First-principles data

When TiO2 (I41/amd) is measured, the volume is 11.35 Å³/atom (298 K, diffraction). With CHGNet 0.3.0 (machine-learned potential), we obtain for anatase TiO2 (I41/amd) a volume of 12 Å³/atom.